the Sr2CdS2F2(114) surface (P4_2/nmc) was studied in r²SCAN, where its surface energy equals 0.7 J/m².

Within r²SCAN, VAl (P4/mmm) (spin-restricted) is found to have an energy of formation of -0.3 eV per atom.

Within r²SCAN+U+rVV10, Ni7PtGa16S32 (C2/m) is found to have a volume of 20 Å³ per atom.

PbPoO3 (P2_1/c) was studied in r²SCAN, where its shear modulus equals 21 GPa and its Young's modulus equals 55 GPa.

In5O5(OH)Cl4 (P21/m) was studied in optB86b-vdW, where its net moment equals 0.0 μB per atom.

Within HSE, NaCu2ScSi2Se6 (C2) is found to have a calculated least direct gap of 2.70 eV and a calculated band gap with spin-orbit coupling of 2.49 eV.

TaNbO4 (C2/m) was studied in r²SCAN, where its bulk modulus equals 188 GPa.

Within HSE, Y3GaO6 (Cmc21) is found to have a calculated least direct gap of 5.57 eV and a calculated band gap with spin-orbit coupling of 5.45 eV. Measurements on it find a band gap of 5.49 eV (powder, UV-visible absorption).

CuPt-type In0.5Ga0.5As was studied in r²SCAN+rVV10, where its energy of formation equals -0.4 eV per atom.

Within r²SCAN, BaBe(PO4)F (P21/c) is found to have a density of 4.01 g/cm³ and a cohesive energy of 5.83 eV/atom. When BaBe(PO4)F (babefphite, P1) is measured, the density is 4.325 g/cm³ (calculated from cell, X-ray cell).

Within r²SCAN, Ce2N (R-3m) is found to have a net moment of 0.0 μB per atom.

the La6AuTe5(01-14) surface (P-3m1) was studied in r²SCAN (remark: on (01−14), next to Au and La), where its energy of H2's fragments side by side in r2SCAN equals -0.64 eV.

Within r²SCAN, Sm3InS6 (Pnnm) is found to have a volume of 22 Å³ per atom. Experimentally, it has a volume of 21.95 Å³/atom (diffraction).

Within r²SCAN, the (111) facet of TlCd2O2(BO3) (P2/m) (remark: may be polar) is found to have a surface energy of 0.7 J/m².

the BaLa2Ru2Ge2O(001) surface (P4/nmm) was studied in r²SCAN, where its surface energy equals 0.4 J/m².

Within r²SCAN, the epsilon-Fe5Al8(111) surface is found to have a surface energy of 1.8 J/m².